{"formula": "CaFCl", "sg": "P63/mmc", "case": "(11-20) surface, 7.8 Å film", "xc": "GGA-PBE", "electron affinity χ [eV]": 1.8}
{"formula": "Y2O3", "sg": "R-3c", "case": "(0001) surface, 10.1 Å film", "xc": "r²SCAN+rVV10", "electron affinity χ [eV]": 0.9, "expt.": "Y2O3 (Ia-3): electron affinity = 1.84 eV"}
{"formula": "chalcopyrite CuAlS2", "sg": "I-42d", "case": "(110) surface, 9.4 Å film", "xc": "HSE06 hybrid DFT", "electron affinity χ [eV]": 3.8}
{"formula": "alpha-TeO2", "case": "(001) surface, 9.3 Å film", "xc": "GGA-PBEsol", "electron affinity χ [eV]": 2.8}
{"formula": "Ga3Al2As2Sb3", "sg": "R3m", "case": "(11-20) surface, 6.4 Å film", "xc": "GGA-PBE", "electron affinity χ [eV]": 4.7}
{"formula": "ScSbSe2Te", "sg": "R3m", "case": "sheet, 1 layer", "xc": "SCAN", "remark": "doubtful", "electron affinity χ [eV]": 4.0}
{"formula": "GeBi2Te4", "sg": "R-3m", "case": "free-standing 2D crystal, 1 layer", "xc": "rVV10", "electron affinity χ [eV]": 4.4}
{"formula": "rock-salt LiCl", "sg": "Fm-3m", "case": "(001) surface, 12.8 Å film", "xc": "GGA-PBEsol", "electron affinity χ [eV]": 1.1}
{"formula": "TaPO5", "sg": "P4/nmm", "case": "(100) surface, 16.2 Å film", "xc": "GGA-PBEsol", "electron affinity χ [eV]": 5.0}
{"formula": "BiS2", "sg": "C2/m", "case": "(001) surface, 22.0 Å film", "xc": "WC", "electron affinity χ [eV]": 3.8}
{"formula": "In2PSb", "sg": "P3m1", "case": "(11-20) surface, 8.9 Å film", "xc": "r2SCAN meta-GGA", "electron affinity χ [eV]": 3.8}
{"formula": "BN", "sg": "P-6m2", "case": "sheet, 3 layers", "xc": "WC", "electron affinity χ [eV]": 1.5, "expt.": "BN (cubic, F-43m): electron affinity = -0.3 eV"}
{"formula": "MoSeTe", "case": "neutral antisite Te on the Se sublattice (TeSe) (site 1 of 2) in a sheet, 36-atom cell", "xc": "HSE06@PBE", "remark": "doubtful", "electron affinity χ [eV]": 4.6}
{"formula": "Pb2SSe", "sg": "R-3m", "case": "(11-20) surface, 4.2 Å film", "xc": "DFT-LDA", "electron affinity χ [eV]": 3.5}
{"formula": "SnO2", "sg": "P63mc", "case": "free-standing 2D crystal, 5 layers", "xc": "rev-vdW-DF2", "remark": "doubtful", "electron affinity χ [eV]": 6.9, "expt.": "SnO2 (P42/mnm): electron affinity = 4.5 eV"}
{"formula": "B1 CaTe", "case": "(110) surface, 11.1 Å film", "xc": "HSE06 hybrid DFT", "electron affinity χ [eV]": 2.5, "expt.": "CaTe (Fm-3m): electron affinity = 3.53 eV (temperature dependence of conductivity and thermionic emission)"}
{"formula": "InGaSe2", "sg": "C2/m", "case": "free-standing 2D crystal, 3 layers", "xc": "HSE06@PBE", "electron affinity χ [eV]": 4.1}
{"formula": "ZnTe", "sg": "P6422", "case": "(10-10) surface, 13.5 Å film", "xc": "GGA-PBEsol", "electron affinity χ [eV]": 4.1, "expt.": "ZnTe (cubic, F-43m): electron affinity = 3.5 eV"}
{"formula": "Bi2InSbTe6", "case": "free-standing 2D crystal", "xc": "HSE03", "remark": "doubtful", "electron affinity χ [eV]": 4.4}
{"formula": "AlGaP2", "sg": "P3m1", "case": "(11-20) surface, 3.9 Å film", "xc": "HSE06@PBE", "electron affinity χ [eV]": 3.5}
{"formula": "chalcopyrite CuGaSe2", "case": "(110) surface, 9.9 Å film", "xc": "GGA-PBE", "electron affinity χ [eV]": 4.1, "expt.": "CuGaSe2 (I-42d): electron affinity = 4 eV"}
{"formula": "ZrI2", "sg": "Pmn21", "case": "sheet, 1 layer", "xc": "r²SCAN+rVV10", "electron affinity χ [eV]": 3.8}
{"formula": "hexagonal CdTe", "case": "(11-20) surface, 6.9 Å film", "xc": "r2SCAN meta-GGA", "electron affinity χ [eV]": 3.5, "expt.": "CdTe (F-43m): electron affinity = 4.28 eV (p-type)"}
{"formula": "Sb2Se2Te", "sg": "R3m", "case": "free-standing 2D crystal, 1 layer", "xc": "DFT-LDA", "remark": "doubtful", "electron affinity χ [eV]": 4.5}
{"formula": "Al2GeSiO7", "sg": "Cm", "case": "(010) surface, 11.8 Å film", "xc": "LAK", "electron affinity χ [eV]": 3.9}
{"formula": "In5P3As2", "sg": "I-4m2", "case": "(100) surface, 4.3 Å film", "xc": "WC", "electron affinity χ [eV]": 3.5}
{"formula": "Mg2ZnO3", "sg": "C2/m", "case": "(010) surface, 9.1 Å film", "xc": "HSE06@PBE", "electron affinity χ [eV]": 3.4}
{"formula": "4H-SiC", "case": "(10-10) surface, 10.7 Å film, hydrogen-capped", "xc": "GGA-PBE", "electron affinity χ [eV]": 2.1}
{"formula": "Sb2SeTe2", "sg": "R3m", "case": "free-standing 2D crystal, 2 layers", "xc": "DFT-LDA", "remark": "doubtful", "electron affinity χ [eV]": 5.2}
{"formula": "GaAlN2", "sg": "P4/mmm", "case": "(110) surface, 10.4 Å film", "xc": "GGA-PBE", "electron affinity χ [eV]": 3.6}
{"formula": "ZrTeSe", "case": "free-standing 2D crystal", "xc": "HSE06 hybrid DFT", "electron affinity χ [eV]": 4.8}
{"formula": "BiSb3Se2Te4", "sg": "Cm", "case": "(010) surface, 6.3 Å film", "xc": "r²SCAN+D4", "electron affinity χ [eV]": 4.6}